6-MnP4: calculated and measured properties

### Density
| source | value | notes |
|---|---|---|
| expt. | 4.07 g/cm³ | triclinic 6-layer (6L), 298 K, X-ray density |
| DFT (r2SCAN) | 4.1 g/cm³ | calculated |

### Band gap
| source | value | notes |
|---|---|---|
| expt. | 0.54 eV | triclinic 6-layer (6L), single crystal, 300 to 420 K, thermal gap, twice the resistivity activation energy, resistivity vs temperature |
| hybrid DFT (HSE06) | 1.63 eV | calculated |
| DFT (r2SCAN) | 0.68 eV | calculated |

### Volume
| source | value | notes |
|---|---|---|
| expt. | 14.60 Å³/atom | diffraction |
| DFT (r2SCAN) | 14.5 Å³/atom | calculated |